1. ScInN (space group P-3m1): r²SCAN mass per unit volume 4.95 g cm⁻³, E_hull (compound itself excluded from the hull) 361 meV/atom, cohesive energy 4.83 eV per atom, total DOS at the Fermi energy 0.23 per eV per atom
2. Ti3CSb (space group Pnma): r2SCAN+rVV10 heat of formation -0.80 eV per atom
3. Na₃Ru₃Mo₅O₂₄ (space group P1): r2SCAN+U G-modulus 50 GPa, E 128 GPa
4. Ti₂FeCoSi (space group Cm): r²SCAN volume per atom 13.2 Å3/atom
5. CoPt₂Te₄ (space group Fd-3m): vdW-DF-cx magnetic moment per atom 0.00 μB/atom
6. Cu3AuTe2 (space group I4132): r2SCAN+rVV10 mass per unit volume 9.37 g cm⁻³, E_hull (compound itself excluded from the hull) 156 meV/atom, cohesive energy 3.45 eV per atom
7. Y₂CoTi₂N₅ (space group C2/m): r²SCAN heat of formation -1.57 eV per atom
8. IrSbTe₄ (space group P-1): r2SCAN+rVV10 mass per unit volume 8.13 g cm⁻³, E_hull (compound itself excluded from the hull) 41 meV/atom, cohesive energy 3.61 eV per atom, total DOS at the Fermi energy 0.34 per eV per atom
9. Ac₂NiMnO₆ (space group R-3): r2SCAN+U heat of formation -2.84 eV per atom
10. KFeO2 (space group P31c): r²SCAN volume per atom 20.2 Å3/atom [measured: KFeO2 (Pbca): volume = 15.55 Å³/atom (diffraction)]
11. Zn₂Nb₂Te₅ (space group P1): r2SCAN+rVV10 mass per unit volume 6.62 g cm⁻³, E_hull (compound itself excluded from the hull) 75 meV/atom, cohesive energy 3.74 eV per atom, total DOS at the Fermi energy 0.26 per eV per atom
12. titanium nitride fluoride (space group P2₁/c), nonmagnetic calculation: r²SCAN volume per atom 11.4 Å3/atom
13. NiGa2Sb3 (space group P21): r2SCAN+rVV10 mass per unit volume 7.09 g cm⁻³, E_hull (compound itself excluded from the hull) 159 meV/atom, cohesive energy 3.30 eV per atom, total DOS at the Fermi energy 0.37 per eV per atom
14. LaMn₂Al₂B (space group P4/mmm): r²SCAN volume per atom 17.0 Å3/atom
15. Ti4Mn2N (space group Fd-3m), double counting: fixed, bands: r2scan, kelvin: 600: r2SCAN+DMFT at 600 K with a fixed double counting, paramagnetic band gap of the paramagnetic state from DMFT 0.0 eV, correlation-induced mass enhancement calculated with DMFT 1.29, Sommerfeld parameter γ per f.u. in dynamical mean-field theory (DMFT) 21.6 mJ/(mol K²), largest long-lived local moment along one axis in paramagnetic DMFT 0.44 μB, max. local √⟨m_z²⟩ (DMFT) 2.09 μB
16. YVI₅ (space group Cmcm): r2SCAN+U+rVV10 mass per unit volume 4.63 g cm⁻³, E_hull (compound itself excluded from the hull) 120 meV/atom